Simulation summary

crystal	symmetry	system	functional	remark	result	lab value
LuO4Y	Cm, no. 8	(010) surface plane, 5.4 Å thick layer	r2SCAN+D3(BJ)-ATM	-	electron affinity (EA) 1.3 eV	-
ReSTe	P-1	sheet, 3 layers	HSEsol	-	calculated Eg^dir 1.534 eV	-
LaCrOSe2	C2/m	(010) surface, 7.7 Å film	HSE06	doubtful: it includes the strain energy of another functional's geometry	surface energy per unit area 0.9 J/m^2	-
Zr5AgIn3	P63/mcm	-	PBEsol	-	near-Fermi-level density of states (DOS, window half-width ≈ 0.4 eV) 0.902 states/eV per atom	-
Bi2Ir2STe	P21, no. 4	-	WC	doubtful: it includes the strain energy of another functional's geometry	IrBiTe–IrBiS mixing energy (P213 endmembers as reference) 63.18 meV per atom	-
La2Pd2SnZn	Pmc21, no. 26	-	r2SCAN	-	near-Fermi-level density of states (DOS, window half-width ≈ 0.4 eV) 0.588 states/eV per atom; Voigt–Reuss–Hill shear modulus 17.40 GPa; VRH Young's modulus 48.38 GPa; LaPdZn–LaPdSn mixing energy (Pnma endmembers as reference) 16.57 meV per atom; polycrystalline Poisson's ratio ν (Hill average) 0.390; aggregate compressional wave velocity VP 3.460 km/s	-
Ba2In4SnZn3	P-4m2, no. 115	neutral indium vacancy (site 1 of 3), simulation box of 30 atoms	r2SCAN	-	mean radial shift ⟨Δr⟩ of the defect's first neighbours (negative if inward) 0.026 angstrom; maximum host-atom displacement 0.179 angstrom	-
AsGa2P	-	(010) film, ~14 Å thick ({11-20} of the parent hexagonal lattice), outermost As replaced by N	PBEsol	-	VBM depth below vacuum 4.5 eV	-
Ba2MgSeO6	Fm-3m	neutral Mg vacancy, 40-atom cell	PBE0	doubtful: the moment doesn't fit the electron count, so bands are partly filled on this k-mesh	calculated widest band gap in the vicinity of the Fermi level 3.224 eV; calculated ε(lowest unoccupied) − ε(highest occupied) 0.000 eV; net spin magnetization integrated over the cell 1 μB; maximum atom-resolved spin moment 0.070 μB	-
Ag2AsS4Tl	I222, no. 23	(100) surface plane, 10.0 Å thick layer	HSE06	doubtful	surface energy per unit area 0.1 J/m^2	-
SrV3O7	Pmmn	Fe substituting for V (10-fold site), 1 in 12	HSE06	doubtful	calculated widest band gap in the vicinity of the Fermi level 2.041 eV	-
AsS6Sb3	P21/m, no. 11	bismuth atom occupying a sulfur lattice site (site 3 of 6), 1 out of 24	rVV10	-	calculated ε(lowest unoccupied) − ε(highest occupied) 0.000 eV	-
Cs2K2Sb2Zn	R-3m, no. 166	arsenic atom occupying an antimony lattice site, 1 out of 8	PET-OMat-S (machine-learned potential)	-	energy of substitution 0.0 eV	-
CsCl-type RhSm	-	(110) surface plane, 7.2 Å thick layer	PET-OMat-S (machine-learned potential)	-	surface energy per unit area 1.1 J/m^2	-
NNbZr	P4/nmm, no. 129	(100) surface plane, 9.9 Å thick layer	r2SCAN	-	mean NN distance 2.163 angstrom; distance between the top and bottom atomic planes of the slab 8.441 angstrom; shortest interatomic distance d_min 2.010 angstrom	-
CCoFe2Ga	P2/m, no. 10	mercury atom occupying a gallium lattice site, 1 out of 6	r2SCAN	-	near-Fermi-level density of states (DOS, window half-width ≈ 0.4 eV) 0.605 states/eV per atom; spin polarisation near the Fermi level -44.39 %; net spin magnetization integrated over the cell 32.26 μB; maximum atom-resolved spin moment 2.286 μB	-
Rh3Ni	Pm-3m	-	r2SCAN	-	near-Fermi-level density of states (DOS, window half-width ≈ 0.4 eV) 1.078 states/eV per atom; spin polarisation near the Fermi level -23.53 %; maximum atom-resolved spin moment 0.984 μB	-
CuRhTi	I4mm, no. 107	(110) surface plane, 6.7 Å thick layer	HSE03	-	near-Fermi-level density of states (DOS, window half-width ≈ 0.2 eV) 0.588 states/eV per atom	-
F6HgLiRb	P312, no. 149	-	HSE06	-	near-Fermi-level density of states (DOS, window half-width ≈ 0.4 eV) 0.563 states/eV per atom	-
KBiS2 (potassium bismuth sulfide)	P-3m1, no. 164	(11-20) surface plane, 8.1 Å thick layer	PBEsol+D3(BJ)	-	calculated Eg^dir 1.883 eV	bulk KBiS2 (alloy, Fm-3m): band gap 1.23 eV (diffuse reflectance)
CaTeMoO6	P-421m	-	r2SCAN+rVV10	doubtful	reciprocal of the direction-averaged inverse hole effective mass 2.253 mₑ	-
alpha-arsenic tritelluride	C2/m, no. 12	vanadium atom occupying a tellurium lattice site (site 1 of 3), 16.7% V-doped	BEEF-vdW	doubtful: the moment doesn't fit the electron count, so bands are partly filled on this k-mesh	net spin magnetization integrated over the cell 1.451 μB; maximum atom-resolved spin moment 1.485 μB	-
1T-titanium(IV) sulfide	-	chromium atom occupying a titanium lattice site, 1 out of 9	r2SCAN+rVV10	doubtful: the moment doesn't fit the electron count, so bands are partly filled on this k-mesh	calculated ε(lowest unoccupied) − ε(highest occupied) 0.000 eV	-
NiO6Pb2Pt	R3, no. 146	neutral platinum vacancy, simulation box of 40 atoms	HSE06	not the ground state	near-Fermi-level density of states (DOS, window half-width ≈ 0.4 eV) 0.203 states/eV per atom; spin polarisation near the Fermi level 4.30 %; net spin magnetization integrated over the cell 8.439 μB; maximum atom-resolved spin moment 1.760 μB	-